Formula, Space group, Functional, Result, experimental value
BaLaIrO6 (barium lanthanum iridium oxide), P312, r2SCAN, zz component of the Ba electric-field-gradient tensor in its principal axis system -4.99 ×10²¹ V/m²; quadrupole asymmetry parameter for barium 0.00; magnitude of e²qQ/h at the Ba site 28.5 MHz; highest pure quadrupole resonance frequency of barium 14.2 MHz; zz component of the La electric-field-gradient tensor in its principal axis system 12.9 ×10²¹ V/m²; quadrupole asymmetry parameter for lanthanum 0.00, -
Fe3O2F4, C2, r2SCAN+U shifted to the HSE06 gap, "theoretical absorption onset energy minus bandgap 0.00 eV; direct absorption onset at α = 10 μm⁻¹ 1.34 eV; α at 589 nm (direct transitions only) 0.089 per μm; ideal solar cell efficiency η (thickness L = 0.5 μm, direct absorption) 11.7 %", -
Dy2Mo3O10(SeO3)2·H2O, P21/m, r2SCAN, effective mass of electrons 2.00 m_0, -
Cs3YF7, Cm, HSE06, theoretical minimum direct band gap 3.00 eV, -
NbSi (niobium silicide), P213, r2SCAN, average Bader charge of Nb 0.85 e; average Bader charge of Si -0.85 e, -
SrTeO3, Pnma, r2SCAN, average volume per atom 17 Å^3/atom, "SrTeO3 (C2): volume = 17.89 Å³/atom (295 K, diffraction)"
AuSe2O5, C2/c, r2SCAN+rVV10, average Bader charge of Au 0.98 e; average Bader charge of Se 2.12 e; average Bader charge of O -1.04 e, -
intermetallic PdAuBi6, R-3, r2SCAN+rVV10, interband ε2 at 0.5 eV 178; interband ε2 at 0.75 eV 108; interband ε2 at 1 eV 73; interband ε2 at 1.25 eV 40; interband ε2 at 1.5 eV 31; interband ε2 at 2 eV 24, -